defect chalcopyrite magnesium gallium selenide by HSE06 -> computed Eg^dir 2.97 eV; vs lab value: band gap 2.96 eV (defect chalcopyrite-like, tetragonal, powder, 300 K, UV-Vis-NIR diffuse reflectance)
LiTiO(PO4) in P-1 by r2SCAN -> net magnetic moment μ 0.00 μB/atom
Bi1 Cl6 La1 in P6̄, #174, substitutional Ca on the La site by the study of a defect (r2SCAN+rVV10, against HSE06's band edges, with one trapped carrier's self-interaction removed) -> defect formation enthalpy at mid-gap EF under the growth conditions most favourable to the defect 0.40 eV
LiLa2HO3 in Immm by r2SCAN -> crystallographic density Dx 6.38 g/cm³, decomposition energy (negative if stable) -17 meV per atom, cohesive energy of the solid 5.69 eV per atom; vs lab value: density 6.4 g/cm³ (orthorhombic, approximate value)
half-Heusler HfPtSn, (100) surface plane by PET-MAD, on a structure that it relaxed and DFT didn't -> E_ads(H) (MLIP relaxation and energy) -0.76 eV, ΔE_ads of CO (ML potential for both geometry optimisation and energy) -1.88 eV, difference in adsorption energies (H minus CO) from geometry optimisation with a machine-learned force field 1.12 eV
extra-framework Zn at the Al site of a LAU-type zeolite containing 0 Ge by r2SCAN-D4 -> CO binding energy 72.6 kJ mol⁻¹, CO₂ binding energy 67.6 kJ mol⁻¹, mass per unit volume 2.01 g/cm³, pore-limiting diameter (PLD) 3.0 Å
B1 C3 P1 Si3 in P3m1, #156 by HSE06 -> computed Eg^dir 3.36 eV
La2 P1 Te1 in R3̄m, #166 by PBE -> net magnetic moment μ 0.00 μB/atom